Simulation summary

formula  space group  system  theory  average volume per atom [Å^3/atom]  expt.
MoCo3GeSi3  R3  at 2 GPa  PET-OMat-S (machine-learned potential)  12.3  -
monoclinic MoW$_{3}$S$_{5}$Se$_{3}$  Pm  -  GFN1-xTB (tight binding)  17.8  -
trigonal Al$_{3}$ScB$_{2}$N$_{6}$  P3m1  -  rev-vdW-DF2  9.6  -
monoclinic As$_{3}$Sb  Pm  at 2 GPa  PBE+D3(BJ)  22.5  -
tetragonal GeScSbSe$_{4}$  I$\bar{4}$m2  -  PET-OMat-S (machine-learned potential)  25.5  -
tetragonal NbTaTiC$_{3}$  I4mm  -1% uniaxial strain along [110]  r2SCAN meta-GGA  10.8  -
hexagonal ZnMg  P6$_{3}$/mmc  -1.2% uniaxial strain along [0001]  GGA-PBE  18.1  -
Al2SeS  P-6m2  -  CHGNet 0.3.0+D3(BJ) (machine-learned potential)  21.7  -
SrO  P63/mmc  started as P63/mmc  GGA-PBEsol  16.5  SrO (Fm-3m): volume = 14.99 Å³/atom (diffraction)
cubic TiFe  Pm$\bar{3}$m  -  EAM (force field)  14.1  volume = 13.18 Å³/atom (diffraction)
51R-SiC  -  +0.8% biaxial strain in the (0001) plane  GGA-PBE  10.6  unstrained SiC (51-layer polytype, R3m): volume = 10.34 Å³/atom (diffraction)
PbBi2Te4  I-4m2  at 3 GPa  GFN1-xTB (tight binding)  31.2  -
trigonal Al$_{4}$Te$_{2}$SeS  P3m1  -1.5% biaxial strain in the (0001) plane  PBE+D3  26.8  -
rock-salt YN  -  -  PW91  14.7  volume = 14.65 Å³/atom (diffraction)
CsCl-type MnV  -  -  SevenNet-0 (machine-learned potential)  11.9  volume = 12.19 Å³/atom (diffraction)
monoclinic V$_{2}$TiHfO$_{8}$  P2  -  MACE-MPA-0 (machine-learned potential)  12.3  -